First-principles data

[r2SCAN+U] Rb3UCl7 (space group Cm): energy above hull = 30 meV/atom, density = 3.24 g/cm³
[r2SCAN+U+rVV10] tetragonal CuMnI₄ (space group I-4): volume = 35.1 Å³ per atom
[r2SCAN+rVV10] monoclinic NaTl₃Pu₂Se₆ (space group C2/m): field gradient Vzz (Na) = 0.30 ×10²¹ V/m², field gradient's asymmetry (Na) = 0.76, quadrupole coupling size (Na) = 0.765 MHz, highest NQR line (Na) = 0.418 MHz
[r2SCAN meta-GGA] monoclinic Bi₄O₅F₂ (space group P2₁): energy of formation = -1.62 eV per atom
[r2SCAN meta-GGA] La4Ge5Si2 (space group P2/m): absorption of a small sphere in water (400 to 700 nm) = 15 μm²/μm³, absorption of a small sphere in water (700 to 1350 nm) = 5.0 μm²/μm³
[r2SCAN meta-GGA] Th5Sn3 (space group P63/mcm): energy of formation = -0.56 eV per atom [experiment: formation enthalpy -510.4 kJ/mol (298 K, direct synthesis calorimetry)]
[HSE06 hybrid DFT] trigonal Ba₃CaSb₂O₉ (space group P-3m1): calculated band gap = 2.77 eV
[r2SCAN meta-GGA] orthorhombic Sr₂CuTaS₅ (space group Cmc2₁): calculated band gap with spin-orbit coupling = 0.00 eV
[r2SCAN meta-GGA] tetragonal NbNi₁₂Ge₃ (space group P4/mmm): states at the Fermi level = 0.22 per eV per atom
[HSE06 hybrid DFT] rhombohedral (O₂)PtF₆ (space group R-3): calculated band gap = 0.07 eV
[r2SCAN meta-GGA] monoclinic Rh₄Sn₃Sb (space group Pm): elastic constant (C44) = 51.1 GPa, elastic constant (C55) = 80.1 GPa, elastic constant (C66) = 99.5 GPa, elastic constant (C15) = -0.6 GPa, elastic constant (C25) = -2.9 GPa, elastic constant (C35) = 1.5 GPa
[r2SCAN meta-GGA] CuTaVS4 (space group Imma): states at Fermi level with spin-orbit coupling = 0.33 per eV per atom, cohesive energy with spin-orbit coupling = 5.02 eV/atom
[HSE06 hybrid DFT] KLiN2H4S2O6 (space group P21): calculated least direct gap = 7.38 eV, calculated band gap with spin-orbit coupling = 7.30 eV
[r2SCAN meta-GGA] orthorhombic Sr₃Pd₃Ga₈ (space group Immm): mean Bader basin volume (Sr) = 18.3 Å³, mean Bader basin volume (Pd) = 21.9 Å³, mean Bader basin volume (Ga) = 20.2 Å³
[r2SCAN meta-GGA] triclinic Rb₂B₄O₇ (space group P-1): volume = 12.8 Å³ per atom [experiment: volume 12.80 Å³/atom (diffraction)]
[r2SCAN meta-GGA] C15 HfZn₂: log moment slope with log volume = 0.42, hydrostatic bulk modulus = 122 GPa
[r2SCAN with spin–orbit coupling] monoclinic C₁₄H₁₅BrO (space group P2₁): valence spin splitting = 4 meV, conduction spin splitting = 0.00 meV
[r2SCAN+rVV10] C6H10Cl6O2 (space group P21/c): hole mass (along a) = 10 m_e, hole mass (along b) = 35 m_e
[r2SCAN meta-GGA] trigonal Ca₃Ni₂Cu₂Sb₄ (space group P-3m1): unscreened plasma energy of free electrons = 3.19 eV, least unscreened plasma energy over polarisations = 0.60 eV, lowest plasmon = 13.84 eV, sunlight absorbed by an opaque piece = 57 %, daylight through a 10 nm film = 41 %, width of hyperbolic range = 0.58 eV
[HSE06 hybrid DFT] orthorhombic YTaRh₂Sb₂ (space group Pmn2₁): calculated band gap = 1.29 eV
[r2SCAN+U] monoclinic Sr₂CoSbO₆ (space group P2₁/c): volume = 12.4 Å³ per atom
[r2SCAN meta-GGA] triclinic Ag₂CuZnCl₆ (space group P1): effective density of valence states at 300 K = 1.1e+20 per cm³, distance to the next valence band of its spin = 0.33 eV, distance to the valence top of the other spin = 0.05 eV
[r2SCAN meta-GGA] trigonal Mg₄V₂O₉ (space group P-3c1): hole mass (in the ab plane) = 2.1 m_e, hole mass (along c) = 20 m_e
[r2SCAN+rVV10] monoclinic Zn₄(P₂S₆)₃ (space group C2/m): bulk modulus = 19 GPa
[r2SCAN meta-GGA] orthorhombic LaGaO₃: electrons per atom (filled shells, La 5d) = 1.1, band centre from the valence band top (filled shells, La 5d) = -2.21 eV, electrons per atom (filled shells, La 4f) = 0.2, band centre from the valence band top (filled shells, La 4f) = -1.41 eV, electrons per atom (filled shells, Ga 4s) = 0.5, band centre from the valence band top (filled shells, Ga 4s) = -5.75 eV
[r2SCAN meta-GGA] FeAl2B2 (space group P4/mbm): shear modulus = 135 GPa, Young's modulus = 330 GPa, Poisson ratio = 0.22, density = 4.58 g/cm³, hydrostatic bulk modulus = 195 GPa, universal anisotropy index = 0.53
[r2SCAN+rVV10] orthorhombic Rb₂FeTe₂ (space group Ibam): net moment = 0.00 μB per atom
[r2SCAN+rVV10] monoclinic C₁₂H₁₆Br₂N₄NiO₄ (space group P2₁/c): volume = 10.3 Å³ per atom
[r2SCAN meta-GGA] trigonal Ca₂IrC₂ (space group P-3m1) (remark: metallic, and in good metals electrons carry most of the heat): bulk over shear modulus = 2.68, longitudinal sound speed = 4.85 km/s, transverse sound speed = 2.42 km/s, mean sound speed = 2.72 km/s, Debye temperature = 306 K, minimum lattice thermal conductivity = 0.77 W/(m K)
[r2SCAN meta-GGA] Rh3Pt3Zn2 (space group Pmmm): nearest neighbours (Pt–Pt) = 2.70 Å, nearest neighbours (Rh–Pt) = 2.70 Å, nearest neighbours (Rh–Zn) = 2.70 Å
[r2SCAN meta-GGA] monoclinic La₈NiSn₂ (space group C2/m): elastic constant (C11) = 65.7 GPa, elastic constant (C12) = 37.7 GPa, elastic constant (C13) = 29.2 GPa, elastic constant (C22) = 74.1 GPa, elastic constant (C23) = 29.6 GPa, elastic constant (C33) = 62.0 GPa
[r2SCAN meta-GGA] trigonal LaAlNpO₆ (space group P-31c): calculated least direct gap = 2.07 eV, calculated band gap with spin-orbit coupling = 1.80 eV